DFT results

According to hybrid DFT (HSE06), Cd₃Hg₂Zn₃S₈ in P3m1, No. 156 has a cell volume per atom of 23 Å3/atom.

According to SevenNet-l3i5+D3(BJ) (machine-learned potential), Bi₄S₄Br₂ICl in Fmm2, No. 42 (remark: doubtful: it relaxed to a cell whose proportions differ from the given one's by over 8%) has a cell volume per atom of 31 Å3/atom.

According to PET-MAD-S 1.6 (machine-learned potential), Li2MgCdBiSb in Pmm2 has a cell volume per atom of 25 Å3/atom.

When KNO2 (Cm) is measured, the volume is 18.41 Å³/atom (diffraction). At the r2SCAN+D3(BJ) level, potassium nitrite in Imm2, No. 44 shows a cell volume per atom of 18 Å3/atom.